PBEsol run on rhombohedral MgCd2Hg2Te5 (space group R3m), +2% biaxial strain in the (0001) plane (remark: without LO-TO splitting) finished: highest zone-center phonon = 249 cm⁻¹
mTASK run on α-SnSe, +0.8% uniaxial strain along [100] finished: calculated smallest direct gap = 1.820 eV; vs observed: unstrained SnSe (Pnma): smallest direct gap = 1.3 eV (bulk)
r2SCAN run on MgCd3Zn3Te7 (space group R3m) finished: density = 5.358 g/cm³, mean distance to the nearest neighbour = 2.713 Å, lattice constant a = 4.484 Å, lattice constant c = 77.48 Å, mean distance from the Te site to its 4 nearest neighbours = 2.755 Å
PBEsol run on tetragonal Ti4Ga3Hg (space group I4/mmm) finished: density of states within about 0.2 eV of the Fermi level = 0.761 states/eV per atom, shear modulus (Hill average) = 68.06 GPa, Young's modulus (Hill average) = 173.7 GPa, elastic constant C11 = 201.7 GPa, elastic constant C12 = 78.83 GPa, elastic constant C13 = 103.6 GPa
PET-MAD-S 1.6 (machine-learned potential) run on CdHg4Se2Te3 (space group I-4m2) (remark: without LO-TO splitting) finished: highest zone-center phonon = 155 cm⁻¹
PBEsol run on orthorhombic PbLaAuSeTe2 (space group Cmcm) finished: bulk modulus = 50 GPa
HSE06+BSE run on thortveitite (Sc2Si2O7) (space group C2/m), at 12 GPa finished: binding energy of the lowest direct exciton = 1.146 eV, energy of the lowest bright exciton = 6.185 eV, refractive index at 589 nm with excitons = 1.879; vs observed: Sc2Si2O7 (thortveitite, C2/m) at ambient pressure: refractive index = 1.809 (single crystal, at 589 nm, greatest principal value)
r2SCAN run on tetragonal Mg2ScGe (space group P4/mmm) finished: resistivity times mean free path, ρλ (in the basal plane) = 14.55 10⁻¹⁶ Ω m², resistivity times mean free path, ρλ (along c) = 17.47 10⁻¹⁶ Ω m²
PBEsol run on tetragonal Mg2HgZn2S5 (space group I-4m2), at 1.5 GPa (remark: without LO-TO splitting) finished: highest zone-center phonon = 397 cm⁻¹
PBEsol run on orthorhombic Pd3PtS4 (space group Fmmm) finished: transverse speed of sound in a polycrystal = 1.788 km/s, elastic Debye temperature = 228.8 K
r2SCAN run on monoclinic Ta2O5 (space group C2/m), at 6 GPa finished: volume = 13 Å³ per atom; vs observed: Ta2O5 (Pmmm) at ambient pressure: volume = 12.73 Å³/atom (diffraction)
PBEsol run on antiperovskite Co4N, +0.8% biaxial strain in the (001) plane (remark: without LO-TO splitting) finished: highest zone-center phonon = 680 cm⁻¹
PBEsol run on cubic Zr2WAu (space group Fm-3m) finished: density of states within about 0.2 eV of the Fermi level = 0.767 states/eV per atom, mean Fermi velocity = 4.049 10⁵ m/s, shear modulus (Hill average) = 56.45 GPa, Young's modulus (Hill average) = 152.3 GPa, elastic constant C11 = 219.7 GPa, elastic constant C12 = 143.0 GPa
LDA run on KAuO (space group I4/mmm) finished: hole mass (harmonic mean over directions) = 3.642 m_e
SevenNet-l3i5 (machine-learned potential) run on monoclinic HfSi2Ge3N8 (space group C2/m) finished: shear modulus (Hill average) = 135.1 GPa, Young's modulus (Hill average) = 334.8 GPa, highest zone-centre vibration of the computed cell = 830.9 cm⁻¹, energy of mixing from Si3Ge3N8 and Hf3Ge3N8 in the R-3m structure = 92.54 meV/atom, Poisson's ratio (Hill average) = 0.239, longitudinal speed of sound in a polycrystal = 7.746 km/s
PBEsol run on MgHg2Cd3S3Te3 (space group P31m) finished: formation energy = -0.4 eV per atom